Crystal	Symmetry	Case	Method	Remark	Result	experiment
SrLa₂Ag₂Al₇	C2/m	neutral Ag vacancy (VAg), 36-atom cell, chemical potentials of the pure elements	OFR2	doubtful: it includes the strain energy of another functional's geometry	ΔEf 1.01 eV	-
zinc metasilicate	Pnma	-	DFT-LDA	-	calculated bandgap energy 3.79 eV	-
CdGaSbSe	R3m	(112̄0) facet, 6.5 Å thick film	HSE06 hybrid DFT	-	calculated bandgap energy 1.52 eV	-
W2Rh9Zn	P4/mmm	Li substituting for Zn, 1 in 4	SevenNet-l3i5 (machine-learned potential)	-	ΔE_sub 0.18 eV	-
Al6C3N2	R-3m	Cr substituting for Al (next to 3 C), 1 in 18	HSE06 hybrid DFT	doubtful: the moment doesn't fit the electron count, so bands are partly filled on this k-mesh	calculated widest gap in the density of states around EF 1.323 eV; calculated energy gap between occupied and unoccupied states 0.000 eV; M_tot per cell 1.5 μ_B; maximum local spin moment 1.987 μ_B	-
CrPt₂Ni	P4/mmm	W atom occupying a Cr lattice site (WCr), x_W = 12.5%	HSE06 hybrid DFT	-	near-Fermi-level density of states (DOS, window half-width ≈ 0.4 eV) 0.411 states/eV per atom; spin polarization near the Fermi level 35.12 %; M_tot per cell 33.67 μ_B; maximum local spin moment 3.518 μ_B	-
ordered Mg₀.₅Cd₀.₂₅Zn₀.₂₅O	Pm	neutral O vacancy (VO) (site 1 of 8), 64-atom cell, chemical potentials of the pure elements	r²SCAN+rVV10	-	ΔEf 3.12 eV	-
CrRu₃	P6̄m2	(112̄0) facet, 5.3 Å thick film	r²SCAN+rVV10	-	WF 4.57 eV	-
RbInP	C2/m	(010) facet, 8.3 Å thick film	r2SCAN meta-GGA	-	electron affinity (EA) 1.90 eV	-
Na₃LiWO₅	P1̄	(001) facet, 14.1 Å thick film	GAM	doubtful: it includes the strain energy of another functional's geometry	E_surf 0.47 J/m^2	-
RhPt₅In₂	Pbam	Au atom occupying a Rh lattice site (AuRh), substitution level 1/4	r2SCAN meta-GGA	-	near-Fermi-level density of states (DOS, window half-width ≈ 0.4 eV) 0.701 states/eV per atom	-
Pt₃Cu	P4/mmm	(110) facet, 9.7 Å thick film	vdW-DF2	-	WF 5.83 eV	-
2H-tantalum disulfide	-	-	r²SCAN+D3(BJ)	-	length of lattice vector a 3.319 Å; cell length c 12.11 Å	a = 3.314, c = 12.097 Å (diffraction)
HfCrPt₆	P4/mmm	Zr atom occupying a Hf lattice site (ZrHf), substitution level 1/4	DFT (PBEsol)	-	length of lattice vector a 3.933 Å; cell length c 7.858 Å; average distance from the dopant site to its 12 nearest neighbors 2.802 Å; relative variation of the volume per atom 0.108 %	-
Co₂₅Pb₂	R3̄m	dopants on mutually distant sites	r2SCAN meta-GGA	doubtful	M_tot per cell 45.28 μ_B; energy of the pair relative to the two isolated defects -0.112 eV	-
PdAu5In2	Pbam	neutral Au vacancy (site 3 of 3), 32-atom cell, from the pure elements	PET-OMAD-S (machine-learned potential)	-	ΔEf 0.26 eV	-
pyrite-type palladium diselenide	-	-	GAM	-	calculated energy gap between occupied and unoccupied states 0.000 eV	-
cesium copper tribromide	I4/mmm	neutral Br vacancy (VBr) (site 2 of 2), 30-atom supercell	r2SCAN meta-GGA	-	calculated widest gap in the density of states around EF 2.608 eV; calculated energy gap between occupied and unoccupied states 0.000 eV	undoped CsCuBr3 (orthorhombic, face-sharing octahedral dimers, C2221): band gap = 1.8 eV (powder, 300 K, diffuse reflectance UV-Vis)
ZrP₂O₆F₂	-	neutral F vacancy (VF) in a sheet, 33-atom supercell	TASK	doubtful	electron affinity (EA) 3.40 eV	-
TiV₂MoSi₂	Pm	-	r2SCAN meta-GGA	-	volume 13.9 A^3/atom	-
CaTl₂O₄	Cmcm	Pb atom occupying a Tl lattice site (PbTl), substitution level 1/12	DFT (PBEsol)	-	ΔE_sub -0.66 eV	-
La2AgSi2	C2/m	(010) surface, 8.9 Å film	MS-PBEl	doubtful: it includes the strain energy of another functional's geometry	E_surf 1.16 J/m^2	-
calcium pyroniobate	C2/m	(110) facet, 5.5 Å thick film	vdW-DF3-opt1	doubtful: it includes the strain energy of another functional's geometry	E_surf 0.90 J/m^2	-
Rh₃Pt₇	C2/m	-	DFT (PBEsol)	-	lowest zone-centre optic mode frequency (negative when imaginary) 69.84 1/cm	-